Calculated properties

## yttrium titanium tantalum oxide (YTi₂TaO₈) (I4̄m2, no. 119)
DFT (PBE) results
conduction-band effective mass: 1.07 m0

## CaCd2P2 (P-3m1)
DFT (PBE) results
volume per atom: 22.7 Å^3/atom
expt.: volume = 22.28 Å³/atom (diffraction)

## strontium titanium oxide (SrTiO₃) (P4mm, no. 99)
DFT (PBEsol) results
calculated minimum vertical band gap: 2.230 eV
expt.: SrTiO3 (Pm-3m): smallest direct gap = 3.74 eV (photoelectrolysis quantum efficiency)

## titanium oxide (TiO₂) (Fm3̄m, no. 225), fixed ZrO₂ cell
PW91 results
conduction-band effective mass: 0.99 m0
expt.: unstrained TiO2 (anatase, I41/amd): electron mass = 1 m_e (smallest effective mass, slightly oxygen-deficient)